Li2BiNbSe6 (P4/m, #83), under 1 GPa pressure; DFT-PBE; density of states within about 0.2 eV of the Fermi level 0.343 states/eV per atom
Ti2GaC MAX phase; DFT-PBE; volume 13.8 Å³ per atom
NbWS2Te2, sheet, +1% biaxial strain in its plane; DFT (r2SCAN); density of states within about 0.2 eV of the Fermi level 0.532 states/eV per atom
zincblende gallium monoarsenide (F-43m, #216); GFN1-xTB (tight binding); shear modulus (Hill average) 29.52 GPa; Young's modulus (Hill average) 75.23 GPa; elastic constant C11 83.73 GPa; elastic constant C12 41.52 GPa; elastic constant C44 36.95 GPa; Poisson's ratio (Hill average) 0.275 [lab value: shear modulus = 47 GPa (polycrystal, 298 K), Young's modulus = 120 GPa (zincblende), C11 = 118 GPa (cubic, single crystal, 298 K), C12 = 53.8 GPa (zinc blende, 300 K), C44 = 59.4 GPa (zincblende, single crystal, pure), Poisson's ratio = 0.244 (isotropic average of measured elastic constants)]
AlTaSe4 (P-6m2, #187); DFT (LDA) (remark: doubtful: it includes the strain energy of another functional's geometry); energy of formation -0.58 eV per atom
Al3GaP4 (P-43m), +1.5% uniaxial strain along [001], other dimensions held; HSE06@PBE; calculated smallest direct gap 2.285 eV
GeIn2S2Te2 (I-4m2, #119); DFT (r2SCAN); density of states within about 0.2 eV of the Fermi level 0.283 states/eV per atom
Ge3Si (P3m1, #156), under +1.8% shear between [1-100] and [0001]; PET-OMAD-S (machine-learned potential); energy relative to the unstrained cell 0.900 meV/atom; shear stress 0.715 GPa
Ga6N5As (P3m1, #156); MACE-MPA-0 (machine-learned potential); energy of formation -0.35 eV per atom
HfTaWC3 (C2/c, #15); DFT-PBE; energy of formation -0.51 eV per atom
Na2MnZnSb2 (P-4m2, #115), +2% isotropic strain within the (001) plane; DFT-PBE; strain normal to the (001) plane -1.402 %
SnSi4C5 (R3m), +1.2% biaxial strain in the (11-20) plane; DFT-PBEsol; strain normal to the (11-20) plane -0.429 %